DFT results

Compound; Symmetry; Case; Theory; Remark; Result; measured
CsKNaAs; P3̄m1, trigonal; -; HSE06 hybrid DFT; -; calculated direct gap Eg,dir 0.737 eV; -
ordered Ga₀.₅Al₀.₅BN₂; R3m, rhombohedral; -; mBJ; -; calculated direct gap Eg,dir 4.448 eV; -
ordered BaTe₀.₇₅Se₀.₂₅; Pm3̄m, cubic; cell parameters taken from Ba₄PoTe₃; HSE12; -; calculated direct gap Eg,dir 2.761 eV; -
Sc2InGaO6; P-3m1; -3% uniaxial strain along [0001]; vdW-DF-C09; -; calculated direct gap Eg,dir 2.056 eV; -
TiSe₂I₂; C2/m, monoclinic; -; DSH; -; calculated direct gap Eg,dir 2.126 eV; -
YHOSe; P2₁/m, monoclinic; (001) biaxial strain, ε∥ = -4.5%, ε⊥ = 0; WC; -; calculated direct gap Eg,dir 2.412 eV; -
ordered YInSe₂.₅S₀.₅; Cm, monoclinic; -3% strain applied along the [001] axis; HSE06+D3(BJ); -; "calculated direct gap Eg,dir 1.337 eV; energy difference ΔE with respect to the unstrained lattice 4.353 meV atom⁻¹; uniaxial stress σ (positive in tension) -1.639 GPa"; -
AlBiSbInO₆; R3, rhombohedral; external pressure of 2 GPa; evGW@r2SCAN; -; calculated direct gap Eg,dir 4.722 eV; -
AgCuIn₂Se₄; I4̄, tetragonal; -; HISS; -; calculated direct gap Eg,dir 1.348 eV; AgCuIn2Se4 (alloy, I-42d): band gap 1.14 eV (film, optical absorption)
SrCa₂Tl₂As₄; C2/m, monoclinic; -; r2SCAN meta-GGA; doubtful: the gap is so narrow that the bands may be crossed or inverted; calculated direct gap Eg,dir 0.397 eV; -
monoclinic CoAs₂; -; -1% strain applied along the [010] axis; DFT-LDA; -; calculated direct gap Eg,dir 0.252 eV; unstrained CoAs2 (P21/c): band gap 0.35 eV (thermal gap, approximate)
B1 PbS; -; strained +1.5% in shear between [110] and [001]; rVV10; -; calculated direct gap Eg,dir 0.437 eV; unstrained PbS (rocksalt, Fm-3m): smallest direct gap 0.41 eV (300 K)
BaSrTe2; R3m; -; HSE06 hybrid DFT; -; calculated direct gap Eg,dir 2.968 eV; -
ordered Sr₀.₅Ca₀.₅O₂; P2/c, monoclinic; -; r2SCAN+D4; -; calculated direct gap Eg,dir 3.599 eV; -
ordered Al₀.₂₅In₀.₃₇₅Ga₀.₃₇₅N; P3m1, trigonal; -; HSE06 hybrid DFT; -; calculated direct gap Eg,dir 1.421 eV; -
CdZn₂Se₂Te; P3m1, trigonal; -; HSE12s; -; calculated direct gap Eg,dir 0.837 eV; -
AlP; P4₂/mnm, tetragonal; (100) biaxial strain, ε∥ = +3%, ε⊥ = 0; HSE06 hybrid DFT; -; calculated direct gap Eg,dir 2.365 eV; unstrained AlP (zincblende, F-43m): smallest direct gap 3.62 eV (300 K, excitonic gap, photoluminescence)
CsLuO2; P63/mmc; -; HSE06 hybrid DFT; -; calculated direct gap Eg,dir 4.410 eV; -
PbLa₂SnO₆; R3, rhombohedral; -; HSE06 hybrid DFT; -; calculated direct gap Eg,dir 3.958 eV; -
Cd₃SSeTe; P3m1, trigonal; -; B1WC; -; calculated direct gap Eg,dir 0.861 eV; -
TlPF₆; R3̄, rhombohedral; -; HSE06 hybrid DFT; -; "calculated direct gap Eg,dir 7.568 eV; hole effective mass (harmonic mean over directions) 2.682 m₀; polycrystalline shear modulus in the Voigt-Reuss-Hill approximation 4.93 GPa; VRH-averaged elastic modulus E 13.04 GPa; C11 18.80 GPa; C12 7.21 GPa"; -
Pb₃HgTe₄; Pm, monoclinic; -; DFT (PBEsol); -; calculated direct gap Eg,dir 0.745 eV; -
NaAgAl₂S₄; I4̄, tetragonal; -1% equibiaxial strain in (001); HSE06 hybrid DFT; -; "calculated direct gap Eg,dir 3.857 eV; energy difference ΔE with respect to the unstrained lattice 0.664 meV atom⁻¹; average in-plane stress (σxx + σyy)/2 (tensile > 0) -0.485 GPa"; -
CsKAu2F8; Imm2; on the lattice of CsRbAu2F8; HSE06 hybrid DFT; -; calculated direct gap Eg,dir 4.967 eV; -